Calculations on HfTiN (hafnium titanium nitride) [P4/nmm] with DFT (PBEsol) yield a C33 of 290.5 GPa, a C44 of 121.5 GPa, a polarization-averaged intraband plasma energy of 4.564 eV, an intraband plasma energy for polarisation parallel to the basal plane of 5.427 eV, an ω_p ∥ c of 1.894 eV and an orientationally averaged ρλ figure of merit of 12.82 10⁻¹⁶ Ω m².

Calculations on ScAlCl6 (scandium aluminum chloride) [C2] (lattice parameters set to YAlCl6 values) with r2SCAN+D3(BJ) (remark: without LO-TO splitting) yield a maximum zone-center phonon frequency (no LO-TO splitting) of 374 cm⁻¹.

With OFR2, we obtain for Cu2AgNi3O6 (copper silver nickel oxide) [C2/m] (remark: doubtful: it includes the strain energy of another functional's geometry) an excess enthalpy over a mechanical mixture of C2/m CuNiO2 and C2/m AgNiO2 of 49.10 meV/atom.

Calculations on ZnY2O4 (zinc yttrium oxide) [Fd-3m] with r2SCAN meta-GGA yield a lattice parameter a of 9.264 angstrom, a mass density of 5.133 g cm⁻³, an average nearest-neighbour interatomic distance of 2.141 angstrom and a mean nearest-neighbour (NN) distance of zinc for a coordination number of 4 of 2.089 angstrom.

With optB88-vdW, we obtain for Al3InBP5 [R3m] (remark: doubtful: it includes the strain energy of another functional's geometry) a formation energy from the elements of -0.38 eV atom⁻¹.

With r2SCAN meta-GGA, we obtain for the Ti-Ir-Pd compound Ti3Ir2Pd [P4/mmm] a volume of 15.1 Å3/atom.

Calculations on the Ti-Ir-Al compound Ti2Ir3Al [P4/mmm] with HSE06 hybrid DFT yield a calculated E_g of 0.00 eV.

Calculations on L10 PtV (+1.5% equibiaxial strain in (100)) with DFT (PBEsol) (remark: without LO-TO splitting) yield a maximum zone-center phonon frequency (no LO-TO splitting) of 210 cm⁻¹.

With r2SCAN50, we obtain for LiAuH2 (lithium gold hydride) [R-3m] a calculated E_g of 3.30 eV.

With PET-OMAD-S+D3(BJ) (machine-learned potential), we obtain for CaCdAsCl [R-3m] (remark: without LO-TO splitting) a maximum zone-center phonon frequency (no LO-TO splitting) of 245 cm⁻¹.

Calculations on Ba2ZnSeO6 [Fm-3m] with HSE06 hybrid DFT yield a B_0 of 133 GPa.

Calculations on Sc2N (scandium nitride) [R-3m] with HSEsol yield a Θ_D (elastic) of 554.7 K.

Calculations on GaAl2P3 (gallium aluminum phosphide) [Imm2] ((001) biaxial strain, ε_∥ = +3%, ε_⊥ = 0) with AM05 yield a calculated lowest direct band-gap energy E_dir of 1.952 eV.

With DFT (PBEsol), we obtain for ordered Cd0.2Zn0.8Se0.6Te0.4 [Imm2] a lowest zone-centre optic mode frequency (negative when imaginary) of 35.14 cm⁻¹.

With DFT (PBEsol), we obtain for α-quartz GeO2 [P3221] a mass density of 4.252 g cm⁻³, an average nearest-neighbour interatomic distance of 1.752 angstrom, a lattice parameter a of 4.987 angstrom, a c lattice constant of 5.691 angstrom and a mean distance between the germanium site and the 4 closest atoms of 1.755 angstrom. In the lab, it shows a density of 4.23 g/cm³ (trigonal, C8 type) and a = 4.99, c = 5.65 Å (α, quartz type (C8)).

With r2SCAN meta-GGA, we obtain for K5CuO4 (potassium copper oxide) [C2/m] a mass density of 2.811 g cm⁻³, an average nearest-neighbour interatomic distance of 2.224 angstrom, a lattice parameter a of 6.192 angstrom, a lattice constant b of 10.64 angstrom, a c lattice constant of 6.272 angstrom and a conventional unit cell angle β of 112.6 degrees.

With evGW0@r2SCAN, we obtain for α-lead monoxide a calculated E_g of 2.07 eV. As measured, it has a band gap of 1.94 eV (an indirect gap, at 300 K, by optical absorption, on a single crystal).

With DFT (PBEsol), we obtain for the Ti-Co-Ir-Al compound TiCoIrAl [Pmmm] (lattice parameters set to TiCoNiAl values) a magnetization M of 0.14 μB per atom.

With PET-MAD-S 1.6 (machine-learned potential), we obtain for Al5As3Se3 [Pmm2] a volume of 24.1 Å3/atom.

Calculations on the Sr-Ag-Ga-In compound SrAg2GaIn [Imm2] with BEEF-vdW yield a formation energy from the elements of -0.28 eV atom⁻¹.

Calculations on AlCuSTe [I212121] with HSE06 hybrid DFT yield a calculated E_g of 1.77 eV.

Calculations on LuBiV2O8 (lutetium bismuth vanadium oxide) [I-4] with PBEsol+SOC yield a calculated E_g of 2.19 eV.

Calculations on Sc3Si5 [P-62m] with LAK yield a density of states N(E) averaged over approximately E_F ± 0.2 eV of 0.345 states/eV per atom.

Calculations on the In-Al-Bi compound InAl2Bi3 [Imm2] with r2SCAN meta-GGA (remark: without LO-TO splitting) yield a maximum zone-center phonon frequency (no LO-TO splitting) of 279 cm⁻¹.

With HSE06 hybrid DFT, we obtain for LaScF6 (lanthanum scandium fluoride) [Fm-3m] (lattice parameters set to LaGaF6 values) an average nearest-neighbour interatomic distance of 2.005 angstrom and a mean distance between the scandium site and the 6 closest atoms of 1.970 angstrom.

With SCAN+rVV10, we obtain for CaCu2P2 (calcium copper phosphide) [P-3m1] a formation energy from the elements of -0.56 eV atom⁻¹.

Calculations on CaYCuSi (calcium yttrium copper silicide) [F-43m] with HSE06 hybrid DFT yield a B_0 of 62 GPa.

With DFT (PBEsol), we obtain for the Hf-Ti-Ru compound HfTi2Ru3 [P4/mmm] a formation energy from the elements of -0.73 eV atom⁻¹.

Calculations on CdZn3Te4 [P-4m2] with r2SCAN+D4 yield a static dielectric constant ε_0 of 10.5.

With r2SCAN meta-GGA, we obtain for the Pt-Ag compound Pt2Ag3 [R-3m] a volume of 16.2 Å3/atom.

With HSEsol, we obtain for Pt2CuIn [Fm-3m] (remark: doubtful: the cell is unstable against strain in DFT) a C11 of 106.3 GPa, a C12 of 240.6 GPa and a C44 of 87.16 GPa.

Calculations on Ag2TiSe3 (silver titanium selenide) [Imm2] with r2SCAN meta-GGA yield a volume of 26.0 Å3/atom.